DFT results

Crystal	Symmetry	System	expt.	Functional	Remark	Result
BaSc12S14	P4/mmm	-	-	DFT (r2SCAN)	-	formation energy per atom -2.15 eV per atom
Zr2TaC2N (01-13) surface	P-3m1	-	-	DFT (r2SCAN)	-	electron work function 3.28 eV
Cu3O4	P-1	-	-	r²SCAN+U+rVV10	-	density ρ 5.06 g/cc
TaPt5Si	P4/mmm	-	-	DFT (r2SCAN)	-	density ρ 18.09 g/cc; E_coh 6.60 eV per atom; density of states at the Fermi energy 0.61 per eV per atom
Ca2Zr3O8 (0001) surface	R-3m	-	-	DFT (r2SCAN)	-	surface energy per unit area 0.78 J/m²
Ni2CuZn2Si (111) surface	P4/mmm	NSP calculation	-	DFT (PBEsol)	-	surface energy per unit area 1.59 J/m²
Cs6WO4TeF2	F-43m	-	-	hybrid DFT (HSE06)	-	computed smallest direct band-gap energy E_g,dir 2.74 eV
LiVO3	P21/c	-	-	r²SCAN+U	-	formation energy per atom -2.41 eV per atom
Aurivillius-phase Bi2W2O9	Pbcn	-	Bi2W2O9 (aurivillius-like): band gap = 3.0 eV	hybrid DFT (HSE06)	-	computed smallest direct band-gap energy E_g,dir 3.63 eV; computed band gap with SOC 3.50 eV
Ti2Pd5	C2/c	(221) surface	-	DFT (r2SCAN)	-	electron work function 4.42 eV
TlAg6V5F36	C2/m	-	-	DFT (r2SCAN)	-	density ρ 4.04 g/cc; energy above the convex hull of competing phases 29 meV per atom; E_coh 3.92 eV per atom
Li2SiTeSe2 (100) surface	Cmc21	against: water	-	r²SCAN+rVV10	-	depth of the valence band maximum below the vacuum level in semilocal DFT 5.61 eV; electron affinity (semilocal DFT) 3.27 eV
CaCoSi2 (150) surface	Cmcm	NSP calculation	-	DFT (r2SCAN)	-	electron work function 3.80 eV
Dy5Zr3Ir2Al2	F-43m	-	-	DFT (r2SCAN)	4f moments left out	maximum atomic magnetic moment μ_max 0.56 Bohr magnetons; saturation magnetisation μ_0M_s 0.12 T; modulus of the electron spin polarization P(E_F) 9 %; energy by which FM order is favored over the best competing order 8 meV per magnetic atom
La2Zn2SbAsO2	P2/m	-	-	HSEsol	-	average volume per atom 20.2 Å³/atom
Ca17CuMo5ReO36 (1-12) surface	P1	-	-	DFT (r2SCAN)	-	surface energy per unit area 0.99 J/m²
Sc3RuBr4	Pnma	-	-	DFT (r2SCAN)	-	compression modulus 17 GPa
In2Ti2O7	Fd-3m	-	-	DFT (r2SCAN)	-	average volume per atom 11.2 Å³/atom
MgNiF6	R-3	-	-	hybrid DFT (HSE06)	-	computed smallest direct band-gap energy E_g,dir 4.18 eV
PdPt3Pb4 (30-31) surface	P63/mmc	-	-	DFT (r2SCAN)	-	surface energy per unit area 0.89 J/m²
CsC8	Cmmm	(010) surface	-	the study of adsorption in HSE06+D4 (starting from r²SCAN's structures)	-	O adsorption energy (HSE06+D4) 1.02 eV
YZnF5	C2/c	-	-	PBE0	-	average volume per atom 14.7 Å³/atom
Mg2CdO3	P-3m1	-	-	DFT (r2SCAN)	-	clamped-ion permittivity ε_∞ computed with the r2SCAN functional 3.76
CsAuTe (012) surface	Pmma	-	-	DFT (r2SCAN)	-	surface energy per unit area 0.18 J/m²
Ag3AlO4 (100) surface	P-43n	slab: large	-	DFT (r2SCAN)	-	E_ad of F using r²SCAN 0.58 eV
PdAl2Se3	Cc	-	-	DFT (r2SCAN)	-	computed electronic band gap 0.92 eV
Sr12PbBi5PtSc5O36	P1	-	-	r²SCANh	-	computed band gap with SOC 2.14 eV; density ρ 6.69 g/cc; energy above the convex hull of competing phases 14 meV per atom
CdAl3SiN5	P21	-	-	hybrid DFT (HSE06)	-	computed smallest direct band-gap energy E_g,dir 4.17 eV; computed band gap with SOC 3.99 eV; density ρ 4.42 g/cc; energy above the convex hull of competing phases 70 meV per atom
Fe2TiSi	Fm-3m	-	-	DFT (PBEsol)	-	net spin moment 0.00 μ_B/atom
ordered InAs0.6P0.4	Cmc21	-	InAs0.6P0.4 (alloy, F-43m): band gap = 0.79 eV (film, 77 K, photoluminescence)	hybrid DFT (HSE06)	-	computed electronic band gap 0.80 eV
TaMnGa4Al2 (112) surface	P-4m2	slab: large	-	RPBE	-	H adsorption energy (RPBE) -0.26 eV
PbTi2O6	Pbcn	-	-	hybrid DFT (HSE06)	-	computed smallest direct band-gap energy E_g,dir 3.44 eV; computed band gap with SOC 3.37 eV